With optB88-vdW, we obtain for YSeI (space group Pmmn) a lowest optical phonon at the zone centre (negative if imaginary) of 40.24 cm⁻¹. With SCAN, we obtain for Ga$_{2}$AlN$_{2}$P (space group P3m1, #156) (remark: doubtful: it includes the strain energy of another functional's geometry) a formation energy of -0.6 eV/atom. Calculations on ordered In$_{0.25}$Ga$_{0.25}$Al$_{0.5}$N (space group P-42m, #111) (+2% biaxial strain in the (001) plane) with PET-OMat-S (machine-learned potential) yield a volume of 12 Å³/atom. Calculations on CuMoO4-III (space group P-1) (-4.5% biaxial strain in the (010) plane) with r²SCAN (remark: not the ground state) yield a volume of 11 Å³/atom. In experiments on unstrained CuMoO4 (P-1), the volume is 11.13 Å³/atom (diffraction). Calculations on BaAl$_{2}$Se$_{4}$ (space group I422, #97) with PET-OMat-S+D3(BJ) (machine-learned potential) yield a shear modulus (Hill average) of 19.24 GPa, a Young's modulus (Hill average) of 48.28 GPa, an elastic constant C11 of 51.55 GPa, an elastic constant C12 of 20.20 GPa, an elastic constant C13 of 18.56 GPa and an elastic constant C33 of 82.54 GPa. With HSE06, we obtain for NbPt$_{3}$ (space group Pm-3m, #221) a density of states within about 0.4 eV of the Fermi level of 0.948 states/eV per atom and a highest zone-centre vibration of the computed cell of 168.0 cm⁻¹. With GGA-PBEsol, we obtain for ordered InGaS$_{2.5}$Se$_{0.5}$ (space group C2, #5) (remark: doubtful: the gap is so narrow that the bands may be crossed or inverted) a calculated smallest direct gap of 0.131 eV. With HSE06, we obtain for Li3Tl (space group Fm-3m) (at 3 GPa) a volume of 17 Å³/atom. In experiments on Li3Tl (Fm-3m) at ambient pressure, the volume is 18.55 Å³/atom (diffraction). Calculations on Mg$_{2}$GaPN$_{4}$ (space group Pmn2$_{1}$, #31) (-0.8% biaxial strain in the (001) plane) with AK13 yield a mean electronic relative permittivity of 4.063 and a long-wavelength refractive index (mean over directions) of 2.016. With r²SCAN, we obtain for MgLaY (space group I4mm, #107) (remark: doubtful: the average over energy may be far from the value at the Fermi level itself, and can even change the other way) a density of states within about 0.2 eV of the Fermi level of 1.233 states/eV per atom. Calculations on AuHg2AlS4 (space group I-42m) (on the lattice of AgHg2AlS4) with SOGGA11-X (remark: doubtful) yield a calculated band gap of 2.7 eV. With HSE06+D3(BJ), we obtain for MgVI$_{4}$ (space group R-3m, #166) a formation energy of -1.5 eV/atom.